{"compound": "Cs₃AsO₄ (caesium arsenate)", "space_group": "Imm2, orthorhombic", "measured": "Cs3AsO4 (Pnma): volume 23.30 Å³/atom (diffraction)", "method": "MACE-MPA-0+D3(BJ) (machine-learned potential)", "volume [Å³ per atom]": 24.1}
{"compound": "MnPd2", "space_group": "Fmmm", "measured": "MnPd2 (orthorhombic, Pnma): ordered moment 4 μB (powder, for Mn, sample with 32 at% Mn, neutron diffraction)", "method": "AM05", "density of states within about 0.4 eV of the Fermi level [states/eV per atom]": 0.569, "largest spin moment on one atom [μB]": 3.491}
{"compound": "Pd₂Ni₂SbAs", "space_group": "P4mm, tetragonal", "method": "DFT (r2SCAN)", "density [g/cm³]": 9.574, "mean distance to the nearest neighbour [Å]": 2.474, "lattice constant a [Å]": 3.857, "lattice constant c [Å]": 6.142, "mean distance from the Ni site to its 12 nearest neighbours [Å]": 2.666}
{"compound": "PbCd₃S₂Te₂", "space_group": "R3m, rhombohedral", "method": "DFT (r2SCAN)", "calculated smallest direct gap [eV]": 0.693}
{"compound": "Na₂LiF₆", "space_group": "P321, trigonal", "method": "PBEsol+D3(BJ)", "remark": "doubtful: it includes the strain energy of another functional's geometry", "formation energy [eV per atom]": -1.60}
{"compound": "CaFeNiSi2", "space_group": "I-4m2", "method": "DFT-PBEsol", "density of states within about 0.4 eV of the Fermi level [states/eV per atom]": 0.584}
{"compound": "CoCN₂ (cobalt cyanamide)", "space_group": "P6₃/mmc, hexagonal", "method": "DFT-PBEsol", "density of states within about 0.2 eV of the Fermi level [states/eV per atom]": 0.359}
{"compound": "KO₄Cl", "space_group": "P4₂/nmc, tetragonal", "method": "DFT-PBEsol", "remark": "without LO-TO splitting", "highest zone-center phonon frequency [cm⁻¹]": 1097}